* Sc2S3 (space group R-3): r²SCAN+rVV10 aa component of the lattice thermal conductivity tensor at 300 K (BTE with r2SCAN force constants) 5.54 W m⁻¹ K⁻¹, lattice thermal conductivity along the b axis at 300 K (BTE, r2SCAN) 5.54 W m⁻¹ K⁻¹, c-axis phonon thermal conductivity κ_ph at T = 300 K (Boltzmann transport equation, r²SCAN meta-GGA) 5.00 W m⁻¹ K⁻¹, κ-weighted median phonon MFP (r2SCAN, BTE, 300 K) 68.6 nm, isotopically pure average lattice thermal conductivity at 300 K (r2SCAN, BTE) 5.37 W m⁻¹ K⁻¹, four-phonon scattering fraction for heat-carrying modes at 300 K from the Boltzmann transport equation with r2SCAN 5.2 %
* CdBeSe2 (space group Pna21): r²SCAN+rVV10 ρ 5.27 g/cm3, formation energy ΔE_cp relative to the most competing phases 20 meV per atom, cohesive energy E_c 3.46 eV/atom
* NaBiO3 (space group Pnma): DFT (r2SCAN) ε_elec from r2SCAN 5.97
* Lu₃S₄ (space group I4/mmm): DFT (r2SCAN) atomic volume 21.8 Å^3/atom
* Mn2Ga5 (space group P4/mbm): DFT (r2SCAN) ρ 7.32 g/cm3, formation energy ΔE_cp relative to the most competing phases 18 meV per atom, cohesive energy E_c 3.10 eV/atom, N(E_F) 0.35 per eV per atom
* In₆IrBa (space group Immm): Meep, on r²SCAN WGP ER (λ = 193 nm) 7.0 dB, transmission of the wire grid at 193 nm 25 %
* ZrBaN₂ (space group P4/nmm): r²SCAN+rVV10 E_f -1.60 eV/atom
* TlGaO2 (space group Ima2): r²SCANh (remark: without LO-TO splitting) highest Γ-point phonon frequency 788 1/cm
* ZnSr₃ON₂ (space group P4/mmm): hybrid DFT (HSE06) computed E_g 1.85 eV
* Ni5Zn2Sb (space group I4/mmm): DFT (r2SCAN) elastic shear modulus 70 GPa, Young's modulus E 186 GPa
* Cd₂MgSe₃ (space group Imm2): r²SCAN+rVV10 net magnetization 0.00 μ_B/atom
* monoclinic Dy₂O₃(4 0 1) slab: DFT (r2SCAN) surface energy σ 1.10 J m-2
* CaCrTeO6 (space group Cc), temperature: 300, mass of: Ca, mass: 139.0: Boltzmann equation in the hybrid HSE06, with Ca's mass set to 139 (remark: without scattering by spins) BTE-calculated LTC along the b axis at 300 K using the HSE06 hybrid functional with one element assigned a different mass 4.92 W m⁻¹ K⁻¹, HSE06 phonon thermal conductivity in the c direction at 300 K from the Boltzmann transport equation with the mass of one atomic species changed 2.92 W m⁻¹ K⁻¹
* RuSrSi₂(1 1 1) slab (space group Cmcm): DFT (r2SCAN) (remark: perhaps lowered by a distortion) surface energy σ 1.04 J m-2
* CdCu₂SiTe₂S₂ (space group Fmm2), gap: HSE06, wavelength: 589, thickness: 500: r²SCAN with independent particles and HSE06's gap, where absorption reaches 1 per μm (remark: by direct transitions alone, 0.37 eV above the indirect gap) photon energy at which the absorption coefficient reaches 1 μm⁻¹ 1.56 eV
* SrCuSF (space group P4/nmm): BSE on r²SCAN linear dichroism in S K-edge XAS 0.18 Mb, BSE depth of the lowest-energy S K-edge XAS peak below the CBM -0.2 eV
* Zr2NiCu (space group P21/m): DFT (r2SCAN) bulk elastic modulus 131 GPa
* Be₂MgN₂ (space group P3̄m1): DFT (r2SCAN) E_f -1.21 eV/atom
* Sn₂Hf (space group P6/mmm): r²SCAN+rVV10 ρ 10.08 g/cm3, formation energy ΔE_cp relative to the most competing phases 364 meV per atom, cohesive energy E_c 4.50 eV/atom, N(E_F) 0.53 per eV per atom
* Mo₂O₁₁P₂ (space group Pnma): r²SCAN+U ρ 3.36 g/cm3, formation energy ΔE_cp relative to the most competing phases 19 meV per atom
* WBSe(0001) slab (space group R3̄m): r²SCAN+rVV10 surface energy σ 0.24 J m-2
* delafossite AgAlO2 (space group R-3m): an optimally tuned hybrid with spin-orbit coupling computed E_g 3.50 eV; vs experiment: band gap = 3.2 eV (3-layer polytype, powder, diffuse reflectance)
* Sr₂GeTe₂S₂ (space group P2₁/m): r²SCAN+rVV10 E_f -1.43 eV/atom
* fcc Co: DFT (r2SCAN) ρλ 5.8 10⁻¹⁶ Ω m², best-axis ρλ product 5.8 10⁻¹⁶ Ω m², (ρλ)_max (worst axis) 5.8 10⁻¹⁶ Ω m², current spin polarisation (positive for majority spin) 36 %; vs experiment: Co (P63/mmc): product of resistivity and mean free path = 12.2 10⁻¹⁶ Ω m² (film, by Fuchs' model, Fuchs-Sondheimer fit of resistivity against thickness)